Simulation summary

| compound | space group | system | functional | remark | result | expt. |
|---|---|---|---|---|---|---|
| TaVS5 | Pm | at 5 GPa | DFT (r2SCAN) | - | density of states within about 0.2 eV of the Fermi level 0.281 states/eV per atom | - |
| Heusler AuAgZn2 | - | - | revTPSS | - | density of states within about 0.2 eV of the Fermi level 0.230 states/eV per atom; mean Fermi velocity 14.48 10⁵ m/s | - |
| Cs5AuSb2 | R-3m | - | DFT-PBE | - | electron effective mass 0.20 electron masses | - |
| ordered In0.5Ga1.5O3 | R32 | - | PBE+D3(BJ) | doubtful: it includes the strain energy of another functional's geometry | energy relative to the R3 order 27.32 meV/atom | - |
| Cs2Te3 | Cmc21 | - | DFT (LDA) | - | volume 40 Å³ per atom | - |
| ZrTeO4F2 | Pmmm | - | PET-OMAD-S (machine-learned potential) | - | lowest optical phonon at the zone centre (negative if imaginary) -134.6 cm⁻¹ | - |
| Ti5MoN6 | C2/m | -3.6% uniaxial strain along [001], other dimensions held | DFT-PBEsol | - | density of states within about 0.4 eV of the Fermi level 0.417 states/eV per atom; energy relative to the unstrained cell 23.15 meV/atom; uniaxial stress, positive in tension -22.54 GPa | - |
| hcp Ir | P6_3/mmc | -3% biaxial strain in the (0001) plane, other dimensions held | GFN1-xTB (tight binding) | - | energy relative to the unstrained cell 46.22 meV/atom; mean in-plane stress, positive in tension -17.63 GPa | - |
| MgSn2O3 | P3m1 | - | RPBE | doubtful: the gap is so narrow that the bands may be inverted | electron effective mass 0.47 electron masses | - |
| MnFeNi6 | P4/mmm | - | DFT-PBEsol | - | density 8.964 g/cm³; mean distance to the nearest neighbour 2.461 Å; lattice constant a 3.500 Å; lattice constant c 7.002 Å; mean distance from the Ni site to its 12 nearest neighbours 2.475 Å | - |
| ZnInGaTe4 | C2 | - | LAK | doubtful | electron effective mass 0.25 electron masses | - |
| Pb2Si6C5Ge3 | P3m1 | - | DFT-PBE | doubtful: the average over energy may be far from the value at the Fermi level itself, and can even change the other way | density of states within about 0.4 eV of the Fermi level 0.264 states/eV per atom | - |
| Fe4Co3Pt | P4/mmm | - | PET-OMat-S (machine-learned potential) | - | formation energy -0.1 eV per atom | - |
| ordered Ge0.125Si0.875 | R3m | - | DFT (LDA) | - | lattice constant a 3.844 Å; lattice constant c 37.64 Å; density 2.784 g/cm³; mean distance to the nearest neighbour 2.346 Å; shortest distance from Ge to its first shell of neighbours 2.365 Å; longest distance from Ge to its first shell of neighbours 2.385 Å | - |
| ordered GaSe0.5S0.5 | - | isolated sheet | HSE06@PBE | doubtful | ionization energy 6.6 eV | - |
| 1T-HfSe2 | P-3m1 | - | GW (G₀W₀@PBE) | - | calculated band gap 1.0 eV | band gap 1.13 eV (1T octahedral layered) |
| HfPtS4 | P2/m | - | rev-vdW-DF2 | - | hole mass (harmonic mean over directions) 0.590 m_e | - |
| SnHfO4 | P-421m | - | DFT-PBEsol | - | hole mass (harmonic mean over directions) 1.694 m_e; shear modulus (Hill average) 95.04 GPa; Young's modulus (Hill average) 247.5 GPa; elastic constant C11 256.8 GPa; elastic constant C12 180.1 GPa | - |
| PbZrO2Se | P4/mmm | on the lattice of BaZrO2Se | DFT-PBE | - | bulk modulus 85 GPa | - |
| Sn3SiGe2N6 | C2/m | - | DFT (LDA) | - | calculated band gap 0.0 eV | - |
| FePtCo6 | P4/mmm | - | DFT-PBEsol | - | volume 11 Å³ per atom | - |
| YSb | F-43m | - | DFT (r2SCAN) | - | transverse speed of sound in a polycrystal 1.087 km/s; elastic Debye temperature 106.2 K | - |
| AuScCl4 | C2/m | on the lattice of AuScBr4 | PBE+D3(BJ) | - | mean distance to the nearest neighbour 2.535 Å; mean distance from the Cl site to its first shell of neighbours 2.568 Å | - |
| TaSiC2 | R3m | - | DFT (r2SCAN) | - | lowest optical phonon at the zone centre (negative if imaginary) 152.9 cm⁻¹ | - |